{"formula": "perovskite YRuO₃", "xc": "r2SCANh", "highest magnetic moment on any atom [μB]": 0.61, "magnetization [T]": 0.00, "E(lowest non-FM order) − E(FM) [meV per magnetic atom]": -18, "experiment": "ordered moment = 0.33 μB (for Ru, 1.7 K, neutron powder diffraction)"}
{"formula": "LiMg₆CrO₈", "sg": "P4/mmm", "xc": "HSE", "highest magnetic moment on any atom [μB]": 2.47, "magnetization [T]": 0.00, "E(lowest non-FM order) − E(FM) [meV per magnetic atom]": -47}
{"formula": "ZnMnO3", "sg": "R3c", "xc": "r²SCAN", "highest magnetic moment on any atom [μB]": 2.47, "magnetization [T]": 0.00, "E(lowest non-FM order) − E(FM) [meV per magnetic atom]": -5}
{"formula": "Y2FeCrO6", "sg": "P21/c", "xc": "r²SCAN", "highest magnetic moment on any atom [μB]": 3.81, "magnetization [T]": 0.00, "E(lowest non-FM order) − E(FM) [meV per magnetic atom]": -133}
{"formula": "CrTa₁₁N₁₂", "sg": "R32", "xc": "GGA-PBEsol", "remark": "the magnetic order is undecided", "highest magnetic moment on any atom [μB]": 0.14, "magnetization [T]": 0.01, "spin polarization ratio at the Fermi energy (absolute value) [%]": 21, "E(lowest non-FM order) − E(FM) [meV per magnetic atom]": 0.0}
{"formula": "cobalt(II) metasilicate orthopyroxene", "xc": "HSE", "highest magnetic moment on any atom [μB]": 2.64, "magnetization [T]": 0.00, "E(lowest non-FM order) − E(FM) [meV per magnetic atom]": -2}
{"formula": "Co₂MnSb", "sg": "P4/mmm", "xc": "r²SCAN", "highest magnetic moment on any atom [μB]": 3.62, "magnetization [T]": 1.29, "spin polarization ratio at the Fermi energy (absolute value) [%]": 100, "E(lowest non-FM order) − E(FM) [meV per magnetic atom]": 92}
{"formula": "Ga15Mo8SbO48", "sg": "Fmm2", "xc": "r2SCANh", "remark": "the magnetic order is undecided", "highest magnetic moment on any atom [μB]": 0.52, "magnetization [T]": 0.00}
{"formula": "La₇Ti₈MoSb₈O₄₈", "sg": "P312", "xc": "r2SCANh", "remark": "the magnetic order is undecided", "highest magnetic moment on any atom [μB]": 1.95, "magnetization [T]": 0.04}
{"formula": "CuMg8Al15O32", "sg": "R-3m", "xc": "r²SCAN", "remark": "the magnetic order is undecided", "highest magnetic moment on any atom [μB]": 1.03, "magnetization [T]": 0.04, "E(lowest non-FM order) − E(FM) [meV per magnetic atom]": 0.0}
{"formula": "Gd2Mo3O12", "sg": "C2/c", "xc": "r²SCAN", "remark": "the magnetic order is undecided", "highest magnetic moment on any atom [μB]": 6.88, "magnetization [T]": 0.70, "E(lowest non-FM order) − E(FM) [meV per magnetic atom]": 0.0}
{"formula": "MnCoGa", "sg": "I4mm", "xc": "r²SCAN", "highest magnetic moment on any atom [μB]": 3.54, "magnetization [T]": 1.52, "spin polarization ratio at the Fermi energy (absolute value) [%]": 100, "E(lowest non-FM order) − E(FM) [meV per magnetic atom]": 53}
{"formula": "Pb2CdRuO6", "sg": "C2/m", "xc": "r²SCAN", "highest magnetic moment on any atom [μB]": 1.18, "magnetization [T]": 0.17, "spin polarization ratio at the Fermi energy (absolute value) [%]": 99, "E(lowest non-FM order) − E(FM) [meV per magnetic atom]": 11}
{"formula": "K₂V₃O₈", "sg": "P1̄", "xc": "r2SCAN+U", "remark": "the magnetic order is undecided", "highest magnetic moment on any atom [μB]": 0.78, "magnetization [T]": 0.06, "experiment": "K2V3O8 (P4bm): ordered moment = 0.72 μB (single crystal, for V, 1.6 K, single-crystal neutron diffraction)"}
{"formula": "GdScO3", "sg": "Ibca", "xc": "r²SCAN", "highest magnetic moment on any atom [μB]": 6.83, "magnetization [T]": 0.00, "E(lowest non-FM order) − E(FM) [meV per magnetic atom]": -3}
{"formula": "CaFe₄As₃", "sg": "Pnma", "xc": "r²SCAN", "highest magnetic moment on any atom [μB]": 2.85, "magnetization [T]": 0.00, "spin polarization ratio at the Fermi energy (absolute value) [%]": 0.00, "E(lowest non-FM order) − E(FM) [meV per magnetic atom]": -43}
{"formula": "Y₂Fe₁₇C₂", "sg": "C2/m", "xc": "r²SCAN", "highest magnetic moment on any atom [μB]": 2.96, "magnetization [T]": 1.81, "spin polarization ratio at the Fermi energy (absolute value) [%]": 19, "E(lowest non-FM order) − E(FM) [meV per magnetic atom]": 57}
{"formula": "AuGe₂Si₂₁O₄₈", "sg": "C2", "xc": "PBE0", "remark": "the magnetic order is undecided", "highest magnetic moment on any atom [μB]": 0.25, "magnetization [T]": 0.01}
{"formula": "Sc5Ag3", "sg": "P4/mmm", "xc": "r²SCAN", "remark": "the magnetic order is undecided", "highest magnetic moment on any atom [μB]": 0.44, "magnetization [T]": 0.00, "spin polarization ratio at the Fermi energy (absolute value) [%]": 0.00, "E(lowest non-FM order) − E(FM) [meV per magnetic atom]": -3}
{"formula": "Ca₂BiCrO₆", "sg": "P2₁/c", "xc": "r2SCAN+rVV10", "highest magnetic moment on any atom [μB]": 2.34, "magnetization [T]": 0.00, "E(lowest non-FM order) − E(FM) [meV per magnetic atom]": -7}
{"formula": "iron germanium telluride", "sg": "P6₃/mmc", "xc": "r²SCAN", "remark": "the magnetic order is undecided", "highest magnetic moment on any atom [μB]": 2.80, "magnetization [T]": 0.68, "spin polarization ratio at the Fermi energy (absolute value) [%]": 28, "E(lowest non-FM order) − E(FM) [meV per magnetic atom]": 4, "experiment": "ordered moment = 1.625 μB (for Fe, saturation moment per Fe at 0 K), saturation moment per atom = 0.7391 μB (2 K, vibrating-sample magnetometry)"}
{"formula": "Be₃₅WSe₃₆", "sg": "P3m1", "xc": "r²SCAN", "highest magnetic moment on any atom [μB]": 2.00, "magnetization [T]": 0.04}
{"formula": "FeTi₁₆Sn₃O₄₀", "sg": "P1", "xc": "r²SCAN", "highest magnetic moment on any atom [μB]": 3.10, "magnetization [T]": 0.00, "E(lowest non-FM order) − E(FM) [meV per magnetic atom]": -4}
{"formula": "Fe3Co7", "sg": "C2/m", "xc": "r²SCAN", "highest magnetic moment on any atom [μB]": 3.01, "magnetization [T]": 2.28, "spin polarization ratio at the Fermi energy (absolute value) [%]": 62, "E(lowest non-FM order) − E(FM) [meV per magnetic atom]": 161, "experiment": "Fe3Co7 (Im-3m): saturation magnetisation = 1.933 T (298 K)"}